Calculated properties

Crystal  Space group  Case  Theory  Remark  Result  experiment
LiBO2  P21/c  (010) surface, 8.7 Å film  AM05  -  electron affinity 0.70 eV  -
MgSnS2(110) surface  P4/mmm  8.4 Å film  GGA-PBE  -  mean nearest-neighbour distance 2.648 Å; separation of the film's two opposite outermost atomic planes 5.708 Å; minimum nearest-neighbour distance 2.481 Å  -
TaNb3N4  Imm2  V_{N}× (next to 5 Nb and 1 Ta), 32-atom cell  r2SCAN meta-GGA  -  mean density of states in a window of roughly ±0.4 eV centred on EF 0.282 states/eV per atom  -
Pb2MgSeTe2(110) surface  I4mm  6.3 Å film  r2SCAN meta-GGA  -  surface energy per unit area 0.16 J/m2  -
Ba3ZrHf2O9  P4/mmm  Nb_{Hf}, 1 in 4  GGA-PBEsol  doubtful  energy of substitution 2.79 eV  -
YScInN3  P3m1  Pb_{In}, 1 in 4  PET-OMat-S+D3(BJ) (machine-learned potential)  -  energy of substitution 2.14 eV  -
HfSn2N4  P2_1/m  -  SCAN  -  effective mass of electrons 0.31 mₑ  -
HgZnS2  P6_3mc  Au_{Hg}, 1 in 8  r2SCAN meta-GGA  doubtful: the moment doesn't fit the electron count, so bands are partly filled on this k-mesh  calculated width of the largest electronic gap close to EF 0.459 eV; calculated HOMO-LUMO gap 0.000 eV  -
Ca2CuO2Cl2  I4/mmm  (100) surface, 9.6 Å film  r2SCAN meta-GGA  -  E_vac − EF 4.53 eV  -
LaYO3(11-20) surface  P-3m1  5.6 Å film  r2SCAN+D3(BJ)-ATM  -  ionisation energy 3.96 eV  -
Ga2Se3(0001) surface  P6_122  6.4 Å film  GGA-PBEsol  -  calculated band gap 1.74 eV  bulk Ga2Se3 (β, Cc): band gap 1.98 eV (300 K, electrical)
Cu2GaAlO4(11-20) surface  P-3m1  5.8 Å film  GGA-PBE  -  ionisation energy 4.69 eV  -
Lu2Pd2In  P4/mbm  Cu_{Pd}, 25% Cu  GGA-PBEsol  -  lattice parameter a 7.522 Å; lattice parameter c 3.554 Å; mean distance between the dopant and its 9 nearest neighbours 2.846 Å; atomic volume change ΔΩ/Ω0 -1.213 %  -
K5Cl3Br2  Immm  -  GGA-PBEsol  without LO-TO splitting  top zone-centre optical mode 167 cm^-1  -
beta-TaNO(001) surface  P2_1/c  5.1 Å film  PBE0@PBE  -  calculated minimum vertical band gap 3.952 eV  bulk TaNO (P21/c): smallest direct gap 2.67 eV (powder, optical)
BaPbH6(11-20) surface  R-3m  7.2 Å film  WC  -  ionisation energy 4.71 eV  -